Band gap: calculated and measured

Li2Pd3B (P4332): calculated: DFT-r2SCAN 0.00 eV | expt.: 0 eV (a metal, no gap)
SrP2 (P21/c): calculated: r2SCAN+rVV10 0.97 eV; GW (G0W0 from r2SCAN) 1.73 eV; DFT-PBEsol 0.57 eV; DFT-HSE06 1.44 eV; DFT-r2SCAN 1.05 eV; DD-r2SCANH with spin-orbit coupling 1.60 eV; G0W0 with spin-orbit coupling 1.73 eV; DFT (LDA) 0.53 eV | expt.: 1.3 eV (UV-vis spectroscopy)
LaAgSb2 (P4/nmm): calculated: DFT-PBE 0.00 eV; BEEF-vdW 0.00 eV; r2SCAN+rVV10 0.00 eV; DFT-HSE06 0.00 eV; DFT-PBEsol 0.00 eV; DFT (LDA) 0.00 eV; DFT-r2SCAN 0.00 eV; PBE+SOC 0.00 eV | expt.: 0 eV (a metal, no gap)
NiNb2O6 (Pbcn): calculated: r2SCAN+D4 2.44 eV; PBE0, on the r2SCAN+U structure 4.91 eV; DFT-HSE06 4.15 eV; DFT-PBE 1.28 eV; PBE0 5.04 eV; DFT-r2SCAN 2.41 eV; DFT-PBEsol 1.16 eV; PBEsol+DMFT at 600 K, paramagnetic, on the r2SCAN+U structure 3.50 eV | expt.: 2.2 eV (columbite-type orthorhombic)